Ti₂Fe₂Ir₂SnAl (#115) / DFT-r2SCAN / computed E_gap 0.0 eV
CuAg₃ (#221) / PET-OMat-S (machine-learned potential) / average volume per atom 16 Å^3/atom
W₂Ru₇Co (#156), [11̄00], [0001] shear strain component = +6.75% / BEEF-vdW / total magnetic moment per atom 0.1 μB per atom
Sr₃W₂N₆ (#139), fixed Ca₃W₂N₆ cell / DFT-PBEsol / computed E_gap 0.0 eV
In₃Al₂P₅ (#160), -2% biaxial strain parallel to (112̄0) / GW (G0W0 from PBEsol) / computed E_gap 1.3 eV [measured: In3Al2P5 (alloy, P63mc): band gap = 2.23 eV (nanostructure, 300 K, photoluminescence)]
Ti₃CrTe₆ (#148) / DFT-PBEsol / polycrystalline shear wave velocity 2.523 km s⁻¹ / Debye temperature from elastic constants 290.0 K
ZrTiTe₄ (#10), uniaxially strained by +2% along [001], zero transverse strain / rev-vdW-DF2 / density of states within about 0.2 eV of the Fermi energy 0.375 states/eV per atom / energy difference ΔE with respect to the unstrained lattice 2.649 meV/atom / uniaxial stress (+ tensile, − compressive) 1.564 GPa
Ti₂PdSb₃ (#115) / DFT-PBEsol / C33 168.7 GPa / C44 27.83 GPa / Poisson's ratio (Hill) 0.355 / polycrystalline longitudinal sound velocity 4.509 km s⁻¹ / polycrystalline shear wave velocity 2.137 km s⁻¹ / Debye temperature from elastic constants 265.0 K
AuCuBr₆ (#143) / DFT-r2SCAN / average volume per atom 27 Å^3/atom
LiMgPtPb (F-43m) / DFT-HSE06 (remark: without LO-TO splitting) / maximum zone-center phonon frequency (no LO-TO splitting) 312 cm-1
C24H14N2O2Se2 (P21/c) / r2SCAN+D3(BJ) (remark: doubtful: two programs disagree under rVV10) / hole effective mass (harmonic mean over directions) 3.491 m₀
Nb₂Co₂SiGe (#115) / DFT-PBEsol / C33 351.8 GPa / C44 109.6 GPa / Poisson's ratio (Hill) 0.271 / polycrystalline longitudinal sound velocity 6.786 km s⁻¹ / polycrystalline shear wave velocity 3.802 km s⁻¹ / Debye temperature from elastic constants 514.5 K
AgInAl₂Te₄ (#82) / SG4 / average volume per atom 28 Å^3/atom
alpha-cristobalite SiO2 (P41212) / MACE-MPA-0+D3(BJ) (machine-learned potential) / relative energy vs. the P1 polymorph -53.93 meV/atom
Ga₈Bi₄As₃Sb (#156) / PET-OMAD-S (machine-learned potential) / B_0 46 GPa
MoCu (#62) / DFT-HSE06 (remark: doubtful: it includes the strain energy of another functional's geometry) / formation energy per atom 0.4 eV/atom
CsNaLiSb (P21/m) / PET-MAD-S 1.6+D3(BJ) (machine-learned potential) / formation energy per atom -0.6 eV/atom
strontium zirconium oxide (#148) / optB88-vdW / computed E_gap 4.8 eV
InAl5As3P3 (P3m1), -2.25% uniaxial strain along [11-20] / DFT-PBEsol (remark: doubtful: the gap is so narrow that the bands may be inverted) / electron effective mass m* 0.33 m₀
bismuth orthoniobate (#141) / PET-MAD-S 1.6 (machine-learned potential) / average volume per atom 16 Å^3/atom [measured: BiNbO4 (P-1): volume = 13.55 Å³/atom (diffraction)]
CoNiCl₆ (#160) / rev-vdW-DF2 / formation energy per atom -0.7 eV/atom
Pb₂SnMg₂Se₅ (#107) / DFT-r2SCAN / formation energy per atom -0.9 eV/atom
full-Heusler YPd₂Bi / WC / density of states within about 0.4 eV of the Fermi energy 0.345 states/eV per atom
Ga₃In₂ (#166) / DFT-HSE06 / computed E_gap 0.0 eV
MgZn4STe4 (I-4m2), +3% uniaxial strain along [110] / DFT-PBEsol / electron effective mass m* 0.11 m₀
RbMg₃CdP₃ (#25) / DFT-PBEsol / formation energy per atom -0.5 eV/atom
Ni3Bi (I4/mmm) / DFT-r2SCAN (remark: without LO-TO splitting) / maximum zone-center phonon frequency (no LO-TO splitting) 216 cm-1
WCoNi₆ (#123) / AM05 (remark: doubtful: it includes the strain energy of another functional's geometry) / formation energy per atom 0.0 eV/atom
CH₅NS₂ (#7), at 4 GPa / MS0 / computed lowest direct bandgap 1.699 eV
Mo₃As (#223) / MACE-MPA-0 (machine-learned potential) / formation energy per atom 0.0 eV/atom
MnFe2Pt2Pd5 (P4mm), -0.8% biaxial strain in the (001) plane / DFT-PBEsol / total magnetic moment per atom 1.2 μB per atom
C18H8O4 (P21/c) / SevenNet-0+D3(BJ) (machine-learned potential) / formation energy per atom -0.1 eV/atom